Simulation summary

Within r2SCAN meta-GGA, trigonal Sn₂AuCu₂ (P3m1) is found to have a c-axis resistivity–mean free path product of 12.80 10⁻¹⁶ Ω m². Within SevenNet-l3i5 (machine-learned potential), rhombohedral ordered GaP₀.₂₅As₀.₂₅Sb₀.₅ (R3m) is found to have an atomic volume of 25.6 Å3/atom. Within r2SCAN meta-GGA, SnGe3C2 (Cm) (at 2 GPa) is found to have an a of 11.90 angstrom, a lattice parameter b of 3.310 angstrom, a c-axis length of 5.357 angstrom, a ρ_calc of 6.180 g/cm³, a mean nearest-neighbour (NN) spacing of 1.897 angstrom and a minimum first-shell coordination distance d_min of Ge of 2.012 angstrom. Within DFT (PBEsol), tetragonal ordered Cd₀.₈Hg₀.₂S₀.₈Te₀.₂ (I-4m2) is found to have an atomic volume of 26.5 Å3/atom. scheelite WCaO₄ (+2% uniaxial strain along [001]) was studied in RS-DDH, where its calculated band gap equals 6.75 eV. Within PET-OMat-S (machine-learned potential), orthorhombic WNbAsP (Imm2) is found to have a K_0 of 188 GPa. Within PET-OMat-S (machine-learned potential), tetragonal GaAgCa₂ (P4/mmm) is found to have a C44 of 25.48 GPa, a Hill-averaged Poisson ratio of 0.290, a polycrystalline longitudinal elastic wave velocity v_l of 3.895 km/s, a transverse sound velocity v_t of the polycrystalline aggregate of 2.120 km/s and an elastic-constant Debye temperature T_D of 239.6 K. Na2PH (I4mm) was studied in DFT (PBEsol), where its one-third of the trace of the high-frequency dielectric tensor equals 4.823 and its directionally averaged long-wavelength refractive index equals 2.196. When Ga0.25Al0.75N (alloy, P63mc) is measured, the band gap is 5.2 eV (film, doped, 295 K, photoluminescence). Within vdW-DF3-opt2, trigonal ordered Ga₀.₂₅Al₀.₇₅N (P3m1) (at 5 GPa) is found to have a calculated band gap of 3.40 eV. hexagonal PbMnTi (P6₃/mmc) was studied in MACE-MPA-0 (machine-learned potential), where its lowest Γ-point phonon frequency excluding acoustic modes (imaginary reported as negative) equals 37.17 1/cm. When unstrained HgF2 (Fm-3m) is measured, the volume is 14.17 Å³/atom (diffraction). Within r2SCAN meta-GGA, orthorhombic HgF₂ (Pnma) (+3% uniaxial strain along [100]) is found to have an atomic volume of 13.0 Å3/atom. Within SevenNet-l3i5 (machine-learned potential), rhombohedral Al₉Y₂Ca (R-3m) is found to have a C44 of 16.50 GPa, a Hill-averaged Poisson ratio of 0.368, a polycrystalline longitudinal elastic wave velocity v_l of 5.411 km/s, a transverse sound velocity v_t of the polycrystalline aggregate of 2.472 km/s and an elastic-constant Debye temperature T_D of 304.5 K. In the lab, unstrained SnZnCu2Se4 (tetragonal (kesterite or stannite), I-4) shows a band gap of 0.95 eV (300 K, spectroscopic ellipsometry). Within HSE06 hybrid DFT, kesterite-type SnZnCu₂Se₄ (+1% biaxial strain in the (100) plane) is found to have a calculated band gap of 0.88 eV. triclinic AlGaMgSeSTe₂ (P1) (+1.5% biaxial strain in the (010) plane, other dimensions held) was studied in r2SCAN meta-GGA, where its strain energy per atom equals 3.525 meV per atom and its mean in-plane stress (negative in compression) equals 1.290 GPa. Within r2SCAN meta-GGA, hexagonal close-packed Ru (+1% uniaxial strain along [1-100]) is found to have a mean density of states in a window of roughly ±0.2 eV centred on E_F of 0.778 states/eV per atom, an average band velocity magnitude at E_F of 6.719 10⁵ m/s, a strain energy per atom of 2.160 meV per atom and a uniaxial stress (tension positive) of 5.057 GPa. Within DFT (PBEsol), KLiHgSe2 (I-4m2) is found to have a K_0 of 25 GPa. trigonal InVSbF₆ (P3) (+2% biaxial strain in the (0001) plane) was studied in HSE06 hybrid DFT, where its calculated band gap equals 2.58 eV. rhombohedral Al₅N₃As₂ (R3m) was studied in DFT (PBEsol), where its enthalpy of formation equals -0.71 eV per atom. Within DFT (PBEsol), In4NP2As (Pmm2) is found to have an atomic volume of 23.1 Å3/atom. CaCd2ZnTe4 (R3m) was studied in DFT-LDA, where its atomic volume equals 33.6 Å3/atom. Experiment gives SbSI (paraelectric, Pnma) an optical gap of 1.95 eV (300 K, optical absorption edge). trigonal SbSI (P3m1) was studied in rev-vdW-DF2, where its calculated band gap equals 1.47 eV. Within HSE06 hybrid DFT, orthorhombic WTa (Cmme) is found to have a mean density of states in a window of roughly ±0.2 eV centred on E_F of 0.586 states/eV per atom and an average band velocity magnitude at E_F of 6.479 10⁵ m/s. Within r2SCAN meta-GGA, trigonal ordered Ti₀.₅Zr₀.₅VN₂ (P3m1) is found to have an enthalpy of formation of -1.43 eV per atom. In the lab, unstrained Ag2CdGeS4 (orthorhombic) shows a density of 4.827 g/cm³ (calculated from X-ray cell). Ag2CdGeS4 (I-4) (+0.75% biaxial strain in the (001) plane) was studied in HSE06 hybrid DFT, where its a equals 5.863 angstrom, its c-axis length equals 10.90 angstrom, its ρ_calc equals 4.689 g/cm³, its mean nearest-neighbour (NN) spacing equals 2.360 angstrom, its minimum first-shell coordination distance d_min of Ag equals 2.557 angstrom and its maximum first-shell bond length around silver equals 2.622 angstrom. rhombohedral BiZr₂NaTe₂ (R-3m) was studied in HISS (remark: without LO-TO splitting), where its maximum zone-center phonon frequency (no LO-TO splitting) equals 202 1/cm. Within DFT-LDA, monoclinic Na₃KSiCN₄ (Cm) (remark: doubtful: it includes the strain energy of another functional's geometry) is found to have an enthalpy of formation of -0.44 eV per atom. BaZnGe (P63/mmc) was studied in HSEsol (remark: without LO-TO splitting), where its maximum zone-center phonon frequency (no LO-TO splitting) equals 198 1/cm. In experiments on unstrained ZnSiP2 (chalcopyrite, I-42d), the band gap is 2.1 eV. chalcopyrite-type ZnSiP₂ (+0.8% uniaxial strain along [100]) was studied in HSE06 hybrid DFT, where its calculated band gap equals 2.00 eV. tetragonal Al₃Ni₄Hf (P4/mmm) was studied in HISS, where its calculated band gap equals 0.00 eV. Within MS-PBEl, monoclinic Ta₂ScLuO₈ (P2) is found to have a conduction-band effective mass of 1.94 m₀. trigonal GaGe₂SbSe₅ (P3m1) was studied in DFT-LDA, where its calculated band gap equals 0.00 eV. Within MACE-MPA-0 (machine-learned potential), monoclinic ScSr₂SbO₆ (C2/m) (remark: without LO-TO splitting) is found to have a maximum zone-center phonon frequency (no LO-TO splitting) of 733 1/cm.